Simulation summary

When Y2Pt3PdSi2 (P3m1) is calculated with DFT-HSE06, the calculated band gap is 0.00 eV.
We ran rev-vdW-DF2 on RuB2-type OsB$_{2}$ ((001)-plane biaxial strain: +2%) and found that its calculated band gap is 0.00 eV. In experiments on unstrained OsB2 (Pmmn), the band gap is 0 eV (a metal, no gap).
We ran DFT-HSE06 on ordered Sn$_{0.125}$Ge$_{0.125}$Si$_{0.75}$ (No. 111) (+2.4% biaxial (001) strain at constant perpendicular cell length) and found that its calculated band gap is 0.79 eV.
We ran DFT-HSE06 on MoPt$_{2}$Ni$_{2}$ (No. 12) and found that its calculated band gap is 0.00 eV.
When SrMgAsI (No. 166) is calculated with HISS, the calculated band gap is 2.69 eV.
When BaRhAl4Si2 (P4/mmm) is calculated with DFT-PBEsol, the calculated band gap is 0.00 eV.
When Ti$_{2}$InB$_{6}$ (No. 166) is calculated with DFT (LDA), the calculated band gap is 0.00 eV.
When Rh$_{2}$Co$_{3}$Ni (No. 12) (uniaxial [001] strain of +2%, laterally clamped) is calculated with HSE12s, the calculated band gap is 0.00 eV.
We ran DFT-r2SCAN on ZnSiN2 (R-3m) and found that its calculated band gap is 2.88 eV.
We ran TASK on Rb$_{3}$WO$_{3}$F$_{3}$ (No. 146) and found that its calculated band gap is 5.79 eV.
We ran DFT-PBEsol on CdHgZn$_{2}$Te$_{4}$ (No. 82) and found that its calculated band gap is 0.49 eV.
When Ti2VAg (P42/mmc) is calculated with DFT-HSE06, the calculated band gap is 0.00 eV.
When AuTlI$_{3}$Br (No. 9) is calculated with DFT-r2SCAN, the calculated band gap is 0.53 eV.
We ran TASK on LiAgCaPbBr$_{6}$ (No. 146) and found that its calculated band gap is 4.65 eV.
When CsBrF2 (Pnnm) is calculated with DFT-HSE06, the calculated band gap is 5.17 eV.
We ran HISS on In$_{2}$BNP$_{2}$ (No. 8) (uniaxially strained by -0.75% along [001]) and found that its calculated band gap is 0.86 eV.